Computed values

HSE predicts that the (11-20) surface of SnSi3 (R3m) (6.1 Å film, hydrogen-capped) has a calculated direct band gap of 2.119 eV.

Experimentally, HfO2 (monoclinic, P21/c) has a smallest direct gap of 5.61 eV (powder, 300 K, diffuse reflectance). GGA-PBE gives rutile HfO2 a calculated direct band gap of 3.909 eV.

vdW-DF-C09 gives Tl2ClBr (No. 166) a calculated direct band gap of 2.114 eV.

Experiment gives InS (Pnnm) a smallest direct gap of 2.44 eV (single crystal, 300 K, optical measurements). HSE06@PBE gives orthorhombic InS (No. 58) a calculated direct band gap of 2.252 eV.

HSEsol gives the Al2PAs(11-20) surface (No. 156) (thickness t = 6.0 Å) a calculated direct band gap of 2.098 eV.

HSE06@PBE predicts that the In2GaP2As(100) surface (No. 44) (thickness t = 6.2 Å) has a calculated direct band gap of 1.629 eV.

When YNbO4 (C2/c) is measured, the optical gap is 4.3 eV (luminescence excitation spectrum). HSE06@PBE gives YNbO4 (No. 13) a calculated direct band gap of 5.808 eV.

HSE06@PBE gives the (111) surface of antifluorite Rb2S (Fm-3m) (4.5 Å film) a calculated direct band gap of 2.723 eV.

HSEsol gives the Cu2GaAlO4(001) surface (No. 58) (thickness t = 7.3 Å) a calculated direct band gap of 2.446 eV.

When bulk AgCl (Fm-3m) is measured, the smallest direct gap is 5.15 eV (single crystal, direct transition at zone centre). HSE06@PBE gives the AgCl(10-10) surface (No. 186) (thickness t = 10.9 Å) a calculated direct band gap of 2.761 eV.

Experiment gives bulk SiC (cubic, F-43m) a smallest direct gap of 6.0 eV (300 K). DFT-LDA gives a sheet of SiC (P-6m2) (2 layers) a calculated direct band gap of 1.972 eV.

As measured, bulk MgSe (zinc blende, F-43m) has a band gap of 4.05 eV (300 K). revPBE gives the rock-salt MgSe(001) surface (thickness t = 8.2 Å) a calculated direct band gap of 2.243 eV.

GGA-PBEsol predicts that the 4H-Ge(0001) surface (No. 194) (hydrogen-terminated film, 6.7 Å thick) has a calculated direct band gap of 0.709 eV.

HSE predicts that a (001) slab of TiO2 (film thickness ~9 Å) has a calculated direct band gap of 4.335 eV.

HSE06@PBE predicts that the Ge3SSeTe(010) surface (No. 8) (thickness t = 4.0 Å) has a calculated direct band gap of 1.716 eV.

r2SCAN+D3(BJ) predicts that the Ga3AlN2P2(010) surface (No. 8) (thickness t = 5.3 Å) has a calculated direct band gap of 1.231 eV.

When AlP (F-43m) is measured, the smallest direct gap is 3.6 eV (298 K, at zone centre). r2SCAN0 gives zinc-blende AlP (F-43m) a calculated direct band gap of 5.278 eV.

PBE0@PBE gives ZrPtS2Se2 (No. 6) a calculated direct band gap of 2.065 eV.

r²SCAN predicts that the Cs2MgCdBr6(10-10) surface (No. 164) (thickness t = 6.6 Å) has a calculated direct band gap of 4.178 eV.

When Bi2S3 (Pnma) is measured, the smallest direct gap is 1.7 eV (electrodeposited film). rev-vdW-DF2 predicts that a sheet of Bi2S3 (R-3m) (2 layers) has a calculated direct band gap of 0.700 eV.

HSE06@PBE predicts that the In2GaAlN4(11-20) surface (No. 156) (thickness t = 6.7 Å) has a calculated direct band gap of 1.893 eV.

GGA-PBE gives the (11-20) surface of Cd2SSe (P3m1) (8.6 Å film) a calculated direct band gap of 1.686 eV.

HSE gives B2NP (No. 160) a calculated direct band gap of 2.314 eV.

PBE0@PBE gives the (100) face of zhangpeishanite (BaFCl) (thickness t = 8.7 Å) a calculated direct band gap of 7.017 eV.

HSE06@PBE predicts that ZrPtSi (F-43m) has a calculated direct band gap of 2.425 eV.

In the lab, AlN (F-43m) shows a smallest direct gap of 5.93 eV (film, spectroscopic ellipsometry). PBE+D3 gives the (110) surface of AlN (F-43m) (6.2 Å film) a calculated direct band gap of 2.800 eV.

Experiment gives MgSiN2 (Pna21) a smallest direct gap of 6.35 eV (film, optical transmittance). HSE06@PBE predicts that the β-NaFeO2-type MgSiN2(100) surface (thickness t = 10.6 Å) has a calculated direct band gap of 3.518 eV.

WC predicts that a two-dimensional crystal of Si3H has a calculated direct band gap of 1.678 eV.

HSE06@PBE gives the (11-20) surface of CdZnSeTe (R3m) (6.6 Å film) a calculated direct band gap of 2.279 eV.

DFT-LDA predicts that HfSSe (No. 11) has a calculated direct band gap of 0.620 eV.

HSE06@PBE gives LaSi2TaO8 (No. 119) a calculated direct band gap of 5.125 eV.

HSE03 predicts that Rb2KScH6 (Fm-3m) has a calculated direct band gap of 4.085 eV.